Computed values

HfNiGe (F-43m), -2.4% biaxial strain in the (001) plane by HSE03 -> theoretical direct band gap 1.345 eV
In2GaP2As (I-4m2) by LAK -> theoretical direct band gap 1.398 eV
rock-salt SrTe (Fm-3m), -2% uniaxial strain along [001] by DFT (PBE) -> theoretical direct band gap 2.401 eV [observed: unstrained SrTe (Fm-3m): smallest direct gap 3.6 eV (optical spectroscopy)]
Ga2AlP2Sb (I-4m2), on the lattice of Ga2AlP2As by HSE06@PBE -> theoretical direct band gap 1.290 eV
Zn2STe (P3m1), at 2 GPa by DFT (r2SCAN) -> theoretical direct band gap 0.803 eV
half-Heusler TiNiGe (F-43m) by DFT (PBEsol) -> theoretical direct band gap 1.355 eV
Al2PAs (P3m1), +2.4% biaxial strain in the (0001) plane by DFT (PBEsol) -> theoretical direct band gap 1.466 eV
InGa3P4 (P-4m2) by rSCAN -> theoretical direct band gap 1.820 eV
alpha-LiAlO2 (R-3m) by GW (G0W0 from PBE) -> theoretical direct band gap 9.363 eV
AlBNP (P3m1), at 2 GPa by GW (G0W0 from PBE) -> theoretical direct band gap 2.392 eV
marcasite-type FeSe2 (Pnnm), +2% uniaxial strain along [001] by HSEsol -> theoretical direct band gap 2.121 eV
CaZn2P2 (P-3m1), -1% uniaxial strain along [0001] by HSE06@PBE -> theoretical direct band gap 1.833 eV
BeZnS2 (R3m) by DFT (LDA) -> theoretical direct band gap 3.284 eV
cubic caesium potassium antimonide, at 3 GPa by LDA (VWN) -> theoretical direct band gap 1.263 eV [observed: CsK2Sb (cubic, Fm-3m): band gap 1.0 eV (p-type photocathode)]
Sr2AsI (R-3m) by HSE06@PBE -> theoretical direct band gap 2.286 eV
cadmium dichloride (R-3m), at 1.5 GPa by HSE06@PBE -> theoretical direct band gap 4.893 eV [observed: CdCl2 (R-3m) at ambient pressure: band gap 6.4 eV (single crystal, near-normal-incidence reflectance)]
zinc-blende CdTe (F-43m) by PW91 -> theoretical direct band gap 0.737 eV [observed: band gap 1.56 eV (0 K)]
half-Heusler LiInSi by DFT (r2SCAN) -> theoretical direct band gap 0.982 eV
cubic boron monoarsenide (F-43m) by PBE0@PBE -> theoretical direct band gap 4.757 eV [observed: smallest direct gap 4.12 eV (298 K, ellipsometry)]
CuAu-I GaAlAs2, +1.6% uniaxial strain along [001] by DFT (r2SCAN) -> theoretical direct band gap 1.488 eV
BeHgS2 (R3m) by GW (G0W0 from PBE) -> theoretical direct band gap 1.686 eV
β-cristobalite silicon(IV) oxide (I-42d), +1% uniaxial strain along [001] by GW (G0W0 from PBE) -> theoretical direct band gap 8.911 eV [observed: unstrained SiO2 (P42/mnm): optical gap 8.75 eV (single crystal, 290 K, optical absorption threshold)]
wurtzite beryllium monoxide (P6_3mc) by LDA (VWN) -> theoretical direct band gap 7.657 eV [observed: band gap 10.5 eV (300 K, average over anisotropy)]
GaAlN2 (P4/mmm), at 20 GPa by HSE06@PBE -> theoretical direct band gap 4.180 eV
Sc2AlN3 (I4/mmm), +4.5% uniaxial strain along [001], other dimensions held by PBE0 -> theoretical direct band gap 2.309 eV
zincblende SiGe by hybrid DFT (HSE06) -> theoretical direct band gap 2.639 eV
fluorite-type strontium difluoride by DFT (PBEsol) -> theoretical direct band gap 6.947 eV
BAlN2 (P-4m2) by DFT (LDA) -> theoretical direct band gap 2.991 eV
wurtzite boron monophosphide by RPBE+D3 -> theoretical direct band gap 2.816 eV [observed: BP (F-43m): smallest direct gap 4.25 eV (film, photo- and electroreflectance)]
HP3-silicon(IV) sulfide by DFT (PBE) -> theoretical direct band gap 3.271 eV
sodium indate (R-3m) by PBE0@PBE -> theoretical direct band gap 4.311 eV [observed: band gap 3.9 eV (rhombohedral delafossite, powder, diffuse reflectance spectroscopy)]
cubic aluminium antimonide, at 4 GPa by GW (G0W0 from PBE) -> theoretical direct band gap 2.853 eV [observed: AlSb (F-43m) at ambient pressure: smallest direct gap 2.3 eV]